Q: What does DFT-r2SCAN give for a slab cut parallel to the (010) plane of Fe2CoPt3 (about 11 Å thick ({110} on the underlying tetragonal axes), with Mn for the outermost Fe)?
A: The work function is 4.68 eV.

Q: What does DFT (LDA) give for the (110) surface of RbClF (I4/mmm, tetragonal) (8.4 Å film) (remark: doubtful: it includes the strain energy of another functional's geometry)?
A: The surface energy is 0.19 J/m².

Task: estimate the HSE12s result for the (110) surface of Au2AgZn (P4/mmm, tetragonal) (6.3 Å film) (remark: doubtful: it includes the strain energy of another functional's geometry).
Answer: surface energy 0.86 J/m²

Q: What does PBEsol+D3(BJ) give for a P substitutional on O (6-fold site) in Ca2Ga2O5 (Ima2, orthorhombic) (1 in 20) (remark: doubtful: it includes the strain energy of another functional's geometry)?
A: The substitution energy is 7.33 eV.

Q: What does OFR2 give for a neutral Ga-on-P antisite (site 1 of 3) in InGa6P3Sb4 (Cm, monoclinic) (42-atom cell, from the pure elements) (remark: doubtful: it includes the strain energy of another functional's geometry)?
A: The formation energy is 1.20 eV.

Task: estimate the AM05 result for a Li substitutional on Zn (site 3 of 5) in CdZn5Se3Te3 (Cm, monoclinic) (1 in 15) (remark: doubtful: it includes the strain energy of another functional's geometry).
Answer: substitution energy -0.24 eV

Task: estimate the OFR2 result for the (0001) surface of RhCu2 (P-3m1, trigonal) (12.5 Å film).
Answer: work function 4.96 eV

Task: estimate the MACE-MPA-0 (machine-learned potential) result for the (010) surface of SrSiO3 (Pna2_1, orthorhombic) (22.5 Å film).
Answer: surface energy 0.66 J/m²

Q: What does MS1 give for SrPd2In (P6_3/mmc, hexagonal)?
A: The density of states within about 0.2 eV of the Fermi level is 0.472 states/eV per atom.

Task: estimate the N12 result for the (10-10) surface of PtAl4Si (R-3m) (6.1 Å film).
Answer: density of states within about 0.2 eV of the Fermi level 0.339 states/eV per atom

Task: estimate the DFT-HSE06 result for Ga substituting for Zn (site 1 of 3) in MgZn3S4 (Cm) (1 in 12).
Answer: calculated widest gap near the Fermi level 2.300 eV and calculated gap between filled and empty levels 0.000 eV
When Zn0.75Mg0.25S (alloy, P63mc) is measured, the band gap is 3.95 eV (film, 300 K, optical transmission).

Q: What does DFT-PBEsol give for Ag5Al2 (P-1)?
A: The density of states within about 0.4 eV of the Fermi level is 0.276 states/eV per atom.

Q: What does DFT-HSE06 give for BeZn3Te4 (I-42m)?
A: The calculated widest gap near the Fermi level is 2.684 eV and the calculated gap between filled and empty levels is 2.684 eV.

Task: estimate the N12 result for a neutral Pd vacancy (site 5 of 5) in Pd14AuBi (P4/mmm, tetragonal) (32-atom cell, from the pure elements) (remark: doubtful: it includes the strain energy of another functional's geometry).
Answer: formation energy 1.40 eV

Task: estimate the r2SCAN+rVV10 result for Ge substituting for Nb in ScNbO4 (Pnc2) (1 in 8).
Answer: substitution energy 6.59 eV

Q: What does PBEsol+D3 give for a S substitutional on Cl in AgBi2Se3Cl (P2_1/m, monoclinic) (1 in 4) (remark: doubtful: it includes the strain energy of another functional's geometry)?
A: The substitution energy is 1.79 eV.

Q: What does DFT-r2SCAN give for a neutral Ga-on-In antisite (site 2 of 2) in In2GaAl3Sb6 (P1, triclinic) (36-atom cell)?
A: The calculated widest gap near the Fermi level is 0.857 eV and the calculated gap between filled and empty levels is 0.857 eV.

Q: What does rVV10 give for ordered AtBr2.5Cl0.5 (Cm, monoclinic)?
A: The mean distance from Cl to its nearest neighbour is 2.591 Å and the mean distance from Br to its nearest neighbour is 2.795 Å.

Q: What does DFT-HSE06 give for an Al substitutional on Ge in BaAuGe (P2_13, cubic) (1 in 8)?
A: The density of states within about 0.4 eV of the Fermi level is 0.385 states/eV per atom.

Q: What does DFT-r2SCAN give for the (001) surface of CoPt5Ni6 (Immm) (5.6 Å film)?
A: The surface energy is 2.18 J/m².

Task: estimate the DFT-PBEsol result for a Te substitutional on I in La5Sn3I (P6_3/mcm, hexagonal) (1 in 4).
Answer: substitution energy -0.17 eV

Q: What does OFR2 give for neutral O at an interstitial site in WMo14Al (P4/mmm, tetragonal) (32-atom cell, from the pure elements) (remark: doubtful: it includes the strain energy of another functional's geometry)?
A: The formation energy is -1.86 eV.

Task: estimate the DFT-PBEsol result for a neutral H interstitial in CaF2 (Pnma) (24-atom cell).
Answer: net spin moment of the cell 1 μB and largest spin moment on one atom 0.547 μB

Q: What does DFT-r2SCAN give for a Cd substitutional on Y in 3R-YCuO2 (1 in 7)?
A: The lattice constant a is 3.505 Å, the lattice constant c is 17.25 Å, the mean distance from the doped site to its 6 nearest neighbours is 2.356 Å and the change in volume per atom is -0.292 %.

Q: What does DFT-PBEsol give for the (010) surface of TiTaAl2C4 (C2/m, monoclinic) (7.7 Å film)?
A: The work function is 4.82 eV.

Task: estimate the DFT-PBEsol result for CaYB2O6 (R-3, rhombohedral).
Answer: density of states within about 0.4 eV of the Fermi level 0.523 states/eV per atom

Q: What does DFT (LDA) give for CsRbCa2H6 (Fm-3m)?
A: The formation energy is -0.52 eV per atom.

Q: What does DFT (LDA) give for W substituting for Ta in HfTaC2 (R-3m) (1 in 7)?
A: The density of states within about 0.4 eV of the Fermi level is 0.286 states/eV per atom.

Task: estimate the DFT-r2SCAN result for a neutral Ga vacancy in Ca2LaGa6 (P-31m, trigonal) (54-atom cell).
Answer: density of states within about 0.4 eV of the Fermi level 0.444 states/eV per atom

Q: What does DFT-HSE06 give for the (110) surface of La2RhPdGe4 (Amm2, orthorhombic) (6.2 Å film)?
A: The density of states within about 0.2 eV of the Fermi level is 0.330 states/eV per atom.

Q: What does DFT-r2SCAN give for Au4In5Sn3 (I-42m, tetragonal)?
A: The formation energy is -0.22 eV per atom.

Task: estimate the MS0 result for Sn substituting for Ta (site 2 of 2) in LaLuTa2O8 (P2) (1 in 4).
Answer: calculated widest gap near the Fermi level 3.863 eV and calculated gap between filled and empty levels 0.036 eV